At the SevenNet-l3i5+D3(BJ) (machine-learned potential) level, TiSn2S3Se3 [P3m1] (-1.6% axial strain in the [1-100] direction) shows an average volume per atom of 22 Å3/atom.
According to LDA, simple cubic Bi [Pm-3m] has an average volume per atom of 33 Å3/atom. Measurements on Bi (R-3m) find a volume of 35.07 Å³/atom (78 K, diffraction).